Simulation summary

sillenite-type bismuth silicon oxide, using the r²SCAN-relaxed structure by G₀W₀@r2SCAN => calculated band gap 3.83 eV; vs experiment: band gap = 3.4 eV (80 K, photocurrent excitation)
rhombohedral germanium telluride by PBE0 => calculated band gap 1.23 eV; vs experiment: optical gap = 0.8 eV (crystalline, approximate absorption edge, probably Burstein-shifted above the true gap)
NaCl-type barium oxide, using the r²SCAN-relaxed structure by HSE06, changed by as much as spin-orbit coupling changes the semilocal one => calculated band gap 3.29 eV; vs experiment: band gap = 3.98 eV (NaCl structure, 2 K, direct, at X)
rutile CrO2 (P42/mnm) by r2SCAN0 => calculated band gap 0.00 eV
SbF3 (antimony trifluoride) (No. 40) by r2SCANh => calculated band gap 5.77 eV; vs experiment: optical gap = 4.3 eV (UV-vis-NIR absorption edge)
monoclinic silver orthovanadate, using the r²SCAN-relaxed structure by PBE0 => calculated band gap 2.77 eV
Pb2(VO)3(SeO3)5 (No. 62), geometry: r2SCAN+U by HSE06 hybrid DFT => calculated band gap 3.91 eV; vs experiment: Pb2(VO)3(SeO3)5 (orthorhombic): band gap = 3.14 eV
cubic lithium sulfide by r2SCAN0 => calculated band gap 5.30 eV
trigonal antimony triiodide by HSEsol => calculated band gap 2.64 eV; vs experiment: band gap = 2.2 eV
Ag7AsS6 (P213), on the r2SCAN structure by an optimally tuned hybrid with spin-orbit coupling => calculated band gap 1.59 eV
FeSO4 (Pnma) by B3LYP => calculated band gap 3.94 eV
thenardite-type cadmium orthosilicate by revPBE+D3 => calculated band gap 1.66 eV